Computed values

mBJ predicts that C10H14O4Pt (space group P-1) (at 6 GPa) (remark: doubtful) has an electron effective mass m* of 3.03 m_e. r²SCAN gives Rb2Se5 (space group C2/m) an electron effective mass m* of 0.65 m_e. PBEsol predicts that HfS2 (space group P42/nmc) has an electron effective mass m* of 0.44 m_e. PBEsol gives C₃H₁₂AlN (space group R3m) an electron effective mass m* of 1.70 m_e. PBEsol gives Na₂PtC₆N₆ (space group P3̄1m) (under biaxial strain of +1.5% in the (0001) plane, other dimensions fixed) an electron effective mass m* of 3.01 m_e. HSE06 predicts that Sr₂SnH₈ (space group C2/m) has an electron effective mass m* of 0.85 m_e. GLLB-SC gives InGaP2 (space group P3m1) (+3% biaxial strain in the (0001) plane) an electron effective mass m* of 0.18 m_e. Measurements on InGaP2 (alloy, F-43m) find an electron mass of 0.092 m_e (film, optically detected cyclotron resonance). LDA (VWN) gives Pb₂AlTaO₆ (space group P4/mmm) (remark: doubtful) an electron effective mass m* of 0.41 m_e.